First-principles data

crystal, symmetry, system, theory, remark, result, experimental value
V-Mo-Ru compound V2MoRu, No. 123, -, DFT-r2SCAN, -, lattice constant a 4.274 Å; lattice constant c 3.014 Å, -
Au-Ag compound Au7Ag5, No. 12, "substitutional Pt on the Ag site (next to 5 Ag and 7 Au), 1/15 substitution", DFT-r2SCAN, -, substitution energy 0.1 eV, -
HgRb2C4N4, No. 141, "neutral C-on-N antisite defect, supercell size: 44 atoms, reference: pure elements", DFT-PBEsol, -, defect formation energy 5.2 eV, -
Al3GaN2Sb2, No. 35, "substitutional Se on the Sb site, 1/8 substitution", DFT-HSE06, -, substitution energy -1.0 eV, -
Ir-Rh-Ni compound IrRh2Ni5, No. 139, -, MACE-MPA-0 (machine-learned potential), -, elastic constant C44 147.5 GPa; Poisson's ratio (Hill average) 0.303; longitudinal speed of sound in a polycrystal 5.708 km/s; transverse speed of sound in a polycrystal 3.034 km/s; elastic Debye temperature 436.2 K, -
2H-NbS2, No. 194, "substitutional Cl on the S site, 1/16 substitution", r²SCAN+D3(BJ), "doubtful: the cells may differ in a second way, such as a distortion that only some of them made, so their differences needn't come from the stated change", density of states within about 0.4 eV of the Fermi level 0.556 states/eV per atom, -
silver zinc indium selenide (AgZnInSe3), No. 8, "substitutional Hg on the In site, 1/6 substitution", mBEEF, doubtful: it includes the strain energy of another functional's geometry, substitution energy 1.5 eV, -
potassium niobium bismuth oxide (K3Nb2BiO9), No. 164, "neutral K vacancy (site 1 of 2), cell size N_atoms = 30", DFT-PBEsol, -, theoretical widest gap near the Fermi level 1.163 eV; theoretical gap between filled and empty levels 0.000 eV, -
AgCNS, Pnnm, "Se substituting for N, 1 in 8", DFT-PBEsol, -, net spin moment of the cell 1 μB; largest spin moment on one atom 0.318 μB, -
MoSi2-type AlAu2, -, "(100)-oriented surface, 6.7 Å thick film", DFT-HSE06, doubtful: it includes the strain energy of another functional's geometry, surface energy 1.3 J/m2, -
cesium bromide (CsBr3), No. 166, -, DFT-HSE06, -, energy of formation -1.1 eV/atom, "CsBr3 (Pnma): formation enthalpy -432.6 kJ/mol, or -1.121 eV/atom (298.15 K, National Bureau of Standards evaluation of measurements)"
Ga7PAs2Sb4, Imm2, "neutral Sb vacancy (site 4 of 4), 28-atom cell, from the pure elements", optB88-vdW, doubtful: it includes the strain energy of another functional's geometry, defect formation energy 1.9 eV, -
La3Ag2Zn, P4/mmm, "(110) surface, 10.6 Å film", r²SCAN+SOC, -, work function 2.9 eV, -
cesium rubidium silver telluride (CsRbAg6Te4), No. 12, -, DFT-HSE06, -, volume 40 Å³/atom, -
indium bismuth selenide (In2BiSe4), No. 74, "substitutional Pb on the In site (6-fold site), 1/8 substitution", DFT-HSE06, -, density of states within about 0.4 eV of the Fermi level 0.159 states/eV per atom, -
calcium indium lead bromide (CaIn2PbBr6), No. 146, -, DFT-PBEsol, doubtful, mean electron mass 1.31 m_e, -
Au5Zn2Al2, C2/m, -, rev-vdW-DF2, doubtful: it includes the strain energy of another functional's geometry, energy of formation -0.3 eV/atom, -
γ′-Co3Ta, -, "substitutional Bi on the Ta site, 1/8 substitution", DFT-PBEsol, -, substitution energy 3.0 eV, -
Sc-Pt-Ag compound ScPtAg, No. 129, "(001)-oriented surface, 8.7 Å thick film", TM, -, density of states within about 0.2 eV of the Fermi level 0.622 states/eV per atom, -
Au3InSnBi, R3, "neutral Sn vacancy, 24-atom cell, from the pure elements", PET-OMat-S (machine-learned potential), -, defect formation energy 0.9 eV, -
Ga3Al3P4As2, Pm, "Se substituting for As (next to 1 Al and 3 Ga), 1 in 4", DFT-PBEsol, -, theoretical widest gap near the Fermi level 1.143 eV; theoretical gap between filled and empty levels 0.000 eV, -
manganese chromium selenide (MnCr2Se4), No. 2, "neutral Cr vacancy, supercell size: 28 atoms, reference: pure elements", DFT-r2SCAN, doubtful: it includes the strain energy of another functional's geometry, defect formation energy 2.8 eV, -
La2AuZnSi2, P-6m2, "(11-20) surface, 4.3 Å film", DFT-HSE06, doubtful: it includes the strain energy of another functional's geometry, surface energy 1.2 J/m2, -
Fe-Ir compound FeIr8, No. 139, "(110)-oriented surface, 11.4 Å thick film", DFT-r2SCAN, -, net moment 0.3 μB/atom, -
titanium tantalum germanide (TiTaGe), No. 139, "neutral Ti vacancy, cell size N_atoms = 30", DFT-r2SCAN, -, density of states within about 0.4 eV of the Fermi level 0.654 states/eV per atom, -
Ni3CuAl4, Im-3m, -, AM05, -, density of states within about 0.4 eV of the Fermi level 0.344 states/eV per atom, -
MnCu2SiS4, No. 121, "(100)-oriented surface, 13.2 Å thick film", WC, doubtful: it includes the strain energy of another functional's geometry, surface energy 1.1 J/m2, -
W3MoO8F8, No. 44, -, r²SCAN+rVV10, -, theoretical band gap 2.9 eV, -
strontium chromium oxide (Sr3Cr2O8), No. 166, "neutral N interstitial defect, supercell size: 26 atoms, reference: pure elements", DFT-r2SCAN, -, defect formation energy 6.9 eV, -
Bi2Ge3O9, No. 176, "substitutional Mn on the Bi site, 1/4 substitution", DFT-HSE06, -, lattice constant c 9.970 Å; mean distance from the doped site to its 3 nearest neighbours 1.862 Å; change in volume per atom -0.474 %, -
zirconium rhodium platinum silicide (Zr2RhPt3Si4), No. 115, "neutral Rh vacancy, cell size N_atoms = 40", DFT-r2SCAN, -, mean outward shift of the defect site's first shell of neighbours -0.057 Å; largest shift of a host atom 0.126 Å, -
Hf-Co-Zn compound Hf2Co2Zn, -, "(010)-oriented slab, film thickness ~10 Å, plane indexed on the ordered lattice, Fe replacing the outermost Co atoms", DFT-HSE06, -, theoretical band gap 0.0 eV, -